Simulation summary

Ti4NbC4 in I4/m by DFT-r2SCAN → magnetic moment per atom 0.00 μ_B/atom
HfTi3 in P6/mmm, spin-restricted by DFT-r2SCAN → E_form 0.00 eV atom⁻¹
SbSiTe3 in R-3 by r2SCAN+rVV10 → modulus of rigidity 14 GPa, modulus of elasticity 34.5 GPa
Al4SiC4 in Pnma by DFT-r2SCAN → mass density 3.04 g/cm³, E_hull (compound itself excluded from the hull) 32 meV atom⁻¹, cohesive energy (E_coh) 5.70 eV atom⁻¹ [observed: Al4SiC4 (hexagonal, P63mc): density = 3.03 g/cm³]
CaLaNi in Pnma by DFT-r2SCAN → cell volume per atom 29.6 Å³ per atom
LiBC in P63/mmc by DFT-HSE06 → calculated energy band gap 1.62 eV
PbTi2O6 in P-31m by DFT-r2SCAN → cell volume per atom 11.4 Å³ per atom
HfMn6Sn6 in P6/mmm, double counting: fixed, kelvin: 600 by r2SCAN+DMFT at 600 K with a fixed double counting → proportion of states on the magnetic ions at the poorer edge of the DMFT band gap, defined as 0 if the gap is absent or set by a broad band 0.00 %
Al4CO4 in Cmc21 by DFT-r2SCAN → cell volume per atom 12.4 Å³ per atom [observed: volume = 12.46 Å³/atom (diffraction)]
YAsS4 in P-1 by r2SCAN+rVV10 → cell volume per atom 24.5 Å³ per atom
La3Au3Bi4 (321) surface in I-43d by DFT-r2SCAN (remark: may be polar) → surface energy per unit area 0.87 J/m^2
TiSnSb in Fddd by r2SCAN+DMFT at 600 K with a fixed double counting, paramagnetic → DMFT-calculated electronic gap of the paramagnet 0.0 eV, ratio of the DMFT effective mass to the band mass 1.14, instantaneous local moment from dynamical mean-field theory 1.6 Bohr magnetons, long-time local moment from DMFT 0.15 Bohr magnetons